First-principles data

Task: estimate the r2SCAN result for BaCaSi (Pnma, orthorhombic).
Answer: bulk modulus 33 GPa

Task: estimate the G0W0 with spin-orbit coupling result for Ag2MgGeTe4 (I-4).
Answer: calculated band gap 1.03 eV

Q: What does QSGW with the vertex give for Cd₂SnSiP₄ (I4̄, tetragonal)?
A: The band gap by QSGW with the vertex is 1.98 eV and the least direct gap by QSGW with the vertex is 1.98 eV.

Task: estimate the r2SCAN+rVV10 result for a neutral Ga vacancy defect (Vac_Ga) in Y₆GaS₅ (C2/m, monoclinic) (Ga-rich growth conditions).
Answer: formation energy 2.07 eV

Q: What does HSE06 give for Li₄C₃ (C2/m, monoclinic)?
A: The calculated band gap is 1.62 eV.

Task: estimate the HSEsol result for Ga2SnTe (I-42d).
Answer: magnetic moment 0.00 μB/atom

Q: What does r2SCAN give for Ruddlesden-Popper dicalcium manganate (I4₁/acd, tetragonal)?
A: The largest atomic moment is 2.38 μB, the magnetisation is 0.00 T and the lead of parallel spins over the best other order is -48 meV per magnetic atom.
In the lab, it shows an ordered moment of 2.6 μB (for Mn, 1.5 K, neutron powder diffraction).

Q: What does r2SCAN give for the (1 0 3) surface of AcGe₂ (I4₁/amd, tetragonal)?
A: The surface energy is 0.67 J/m2.

Q: What does HSE06 give for CaMg₂Bi₂ (P3̄m1, trigonal)?
A: The calculated least direct gap is 1.06 eV, the calculated band gap with spin-orbit coupling is 0.45 eV, the density is 5.59 g/cm³ and the energy above competing phases is -88 meV/atom.
Experimentally, it has a density of 5.8 g/cm³ (Al2CaSi2 type, direct density measurement).

Q: What does r2SCAN+rVV10 give for BeCdSn₂P₄ (I4̄, tetragonal)?
A: The shear modulus is 41 GPa and the Young's modulus is 104 GPa.

Task: estimate the r2SCAN result for the (1 0 3) surface of Sc₃Se₂S (Immm, orthorhombic).
Answer: surface energy 0.52 J/m2

Q: What does r2SCAN+rVV10 give for ZrMoO₄ (P2/c, monoclinic)?
A: The shear modulus is 67 GPa and the Young's modulus is 181 GPa.

Q: What does r2SCAN give for magnesium antimonate (P4₂/mnm, tetragonal) (gap: HSE06, wavelength: 589, thickness: 500)?
A: The calculated Kane energy of the transition across the least direct gap is 0.00 eV.

Task: estimate the r2SCAN result for a N interstitial defect (Nᵢ) in TaW (Fd3̄m, cubic) (remark: sensitive to the k-mesh).
Answer: binding energy of one added N atom 1.34 eV

Q: What does PBEsol give for Ti₄CN₃ (R3̄m, rhombohedral)?
A: The magnetic moment is 0.00 μB/atom.

Q: What does r2SCAN give for Y2Fe3Al (R-3m)?
A: The shear modulus is 56 GPa and the Young's modulus is 137 GPa.